DFT results

* trigonal rubidium lithium tin chloride (RbLiSnCl6) (P312), +1.6% biaxial strain in the (0001) plane, other dimensions held: mBJ calculated band gap 4.41 eV
* InAl3P2As2 (Cm): B1WC calculated band gap 2.22 eV
* orthorhombic As3PSc4 (Cmmm), -3% uniaxial strain along [010]: r2SCAN-L calculated band gap 0.00 eV
* monoclinic intermetallic CaIn4Bi2 (C2/m): WC calculated band gap 0.00 eV
* CuRhO2 (P63/mmc): M05-2X calculated band gap 5.75 eV; vs experimental value: CuRhO2 (3-layer polytype, R-3m): band gap 1.9 eV (powder, absorption edge in diffuse reflectance)
* monoclinic silver lead bromide (AgPb2Br5) (C2/c), at 2 GPa: TASK calculated band gap 3.00 eV
* monoclinic barium lanthanum tantalum oxide (Ba2LaTaO6) (C2/m): M05 calculated band gap 6.21 eV
* monoclinic N3SO2F (fluorosulfuryl azide) (Cc), at 1 GPa: HSE03 calculated band gap 5.78 eV
* cubic Al6BGaN8 (F-43m), at 1.5 GPa: revTPSS calculated band gap 3.15 eV
* orthorhombic Cu3S2TaTe2 (Cmm2), -1.5% uniaxial strain along [010]: HSE06 calculated band gap 1.98 eV
* orthorhombic Ta2O5 (tantalum pentoxide) (Pmmn), -3% biaxial strain in the (001) plane, other dimensions held: HSE03 calculated band gap 3.96 eV; vs experimental value: unstrained Ta2O5 (phase not stated): band gap 4.0 eV
* tetragonal Cl4F2GeK2 (I4/mmm): DD-RSH-CAM calculated band gap 7.16 eV
* tetragonal magnesium cadmium sulfide (MgCdS2) (I41/amd): B3PW91 calculated band gap 2.16 eV
* hexagonal potassium aluminum silicide (KAlSi) (P-6m2): HSE06 calculated band gap 0.61 eV
* Zn4SnGe3N8 (P1): DD-RSH-CAM calculated band gap 3.18 eV
* cubic magnesium zinc oxide (Mg3ZnO4) (Pm-3m), at 5 GPa: r2SCAN calculated band gap 3.19 eV
* orthorhombic potassium lithium copper bromide (KLiCu2Br4) (I222), -0.5% uniaxial strain along [010]: HISS calculated band gap 4.03 eV
* ZnLaPtAu (R3m): HSE06 calculated band gap 0.00 eV
* tetragonal LaCuOS (lanthanum copper oxysulfide) (P4/nmm), at 5 GPa: HSE06 calculated band gap 2.81 eV; vs experimental value: LaCuOS (ZrCuSiAs type, P4/nmm) at ambient pressure: band gap 3.1 eV (direct)
* 1T-hafnium diselenide: SCAN+rVV10 calculated band gap 0.73 eV; vs experimental value: band gap 1.13 eV (1T octahedral layered)
* rhombohedral nickel tin fluoride (NiSnF6) (R-3), -2% uniaxial strain along [0001]: HSE06 calculated band gap 5.37 eV
* tetragonal intermetallic RhCu4Al5 (P4/mmm): HSE06 calculated band gap 0.00 eV
* tetragonal Ni3Ta: PBEsol calculated band gap 0.00 eV
* orthorhombic Al3AsPSb (C2221), at 3 GPa: r2SCAN calculated band gap 1.48 eV